Q: What does r²SCAN give for CsKAg2O4 (No. 5)?
A: The V/N is 23 Å³ per atom.

Q: What does PET-OMat-S (machine-learned potential) give for Ti3RuRh2 (No. 123)?
A: The bulk modulus B_0 is 186 GPa.

Task: estimate the WC result for TaCu2Ga3 (No. 123).
Answer: mean density of states in a window of roughly ±0.2 eV centred on E_F 0.421 states/eV per atom

Task: estimate the PET-OMAD-S (machine-learned potential) result for MgSiSb2 (No. 122).
Answer: bulk modulus B_0 45 GPa

In experiments on NbS (P-6m2), the volume is 15.55 Å³/atom (diffraction).
Task: estimate the HSE result for NbS (No. 63).
Answer: V/N 15 Å³ per atom

Q: What does PET-MAD-S 1.6 (machine-learned potential) give for V5Pt3 (No. 115)?
A: The Voigt–Reuss–Hill shear modulus is 69.14 GPa, the isotropic Young's modulus in the Voigt–Reuss–Hill (VRH) scheme is 188.0 GPa, the single-crystal elastic constant C11 is 387.9 GPa, the single-crystal elastic constant C12 is 126.1 GPa, the single-crystal elastic constant C13 is 149.6 GPa and the single-crystal elastic constant C33 is 381.3 GPa.

Q: What does HSE give for CaZrTiPt2 (No. 119)?
A: The lowest zone-center optical phonon frequency (negative if imaginary) is 99.61 cm⁻¹.

Q: What does PET-OMAD-S (machine-learned potential) give for Y2ZnAl (Imm2)?
A: The enthalpy of formation is -0.3 eV per atom.

In experiments on unstrained SiP (Cmc21), the volume is 20.64 Å³/atom (293 K, diffraction).
Task: estimate the r²SCAN+D3(BJ) result for SiP (P-3m1) (+1% biaxial strain in the (0001) plane).
Answer: V/N 21 Å³ per atom

Task: estimate the r²SCAN+D4 result for Cu2Ag2In (No. 8).
Answer: V/N 16 Å³ per atom

Q: What does PET-OMat-S+D3(BJ) (machine-learned potential) give for IrPTe (No. 31)?
A: The Voigt–Reuss–Hill shear modulus is 88.12 GPa, the isotropic Young's modulus in the Voigt–Reuss–Hill (VRH) scheme is 223.7 GPa, the ν (Hill average) is 0.270, the longitudinal wave velocity of the polycrystalline aggregate is 5.225 km/s, the aggregate shear-wave velocity V_S is 2.935 km/s and the Debye temperature from elastic constants is 364.5 K.

Q: What does HSE give for MgZn5Se6 (No. 156) (in the unit cell of MgZn5S6)?
A: The computed minimum direct band gap is 3.182 eV.

Q: What does HSEsol give for YTeBr (P4/nmm)?
A: The computed minimum direct band gap is 1.323 eV.

Task: estimate the r²SCAN result for Y3Pd2Cu (No. 123).
Answer: bulk resistivity at room temperature 19 micro-ohm cm

Task: estimate the GGA-PBEsol result for Au2InAlS2Se2 (No. 5) (-1% (010) biaxial strain).
Answer: lowest zone-center optical phonon frequency (negative if imaginary) 15.47 cm⁻¹, mean clamped-ion dielectric constant 8.546 and zero-frequency electronic refractive index (directional average) 2.923

Q: What does GGA-PBEsol give for NaPbSb (P63mc)?
A: The Voigt–Reuss–Hill shear modulus is 8.45 GPa, the isotropic Young's modulus in the Voigt–Reuss–Hill (VRH) scheme is 22.40 GPa, the single-crystal elastic constant C11 is 40.29 GPa, the single-crystal elastic constant C12 is 21.14 GPa, the single-crystal elastic constant C13 is 19.26 GPa and the single-crystal elastic constant C33 is 18.46 GPa.

Q: What does r²SCAN+rVV10 give for SnSb2Te4 (R-3m) (-1% uniaxial strain along [1-100])?
A: The strain energy is 0.587 meV/atom and the uniaxial stress (tension positive) is -0.560 GPa.

Q: What does r²SCAN give for MgZnTe2 (Pmc21) (remark: without LO-TO splitting)?
A: The highest optical phonon frequency at Γ is 260 cm⁻¹.

Task: estimate the r²SCAN result for In2Ga2AlAs2Sb3 (No. 8).
Answer: crystal density 5.287 g/cm^3, mean nearest-neighbour (NN) spacing 2.583 Å, unit-cell edge length a 14.32 Å, b lattice parameter 4.327 Å, c lattice constant 10.60 Å and β angle of the conventional unit cell 119.3 °

Task: estimate the r²SCAN result for NiPdAgIn (No. 47).
Answer: lowest zone-center optical phonon frequency (negative if imaginary) 93.18 cm⁻¹

Task: estimate the r²SCAN result for OsSi4Sb4 (No. 1).
Answer: lowest zone-center optical phonon frequency (negative if imaginary) 102.8 cm⁻¹

Q: What does DD-r²SCANH give for Li4Sr3SnPbN6 (No. 8) (in the unit cell of Li4Sr3SnGeN6)?
A: The computed minimum direct band gap is 2.737 eV.

Q: What does r²SCAN+D3(BJ) give for Hf3TeS2H3Br3 (No. 8)?
A: The average distance from S to its 6 nearest neighbors is 2.593 Å and the average distance from Te to its 6 nearest neighbors is 2.880 Å.

Q: What does HSE give for Pb2CdS3 (No. 71) (+3% (001) biaxial strain)?
A: The V/N is 25 Å³ per atom.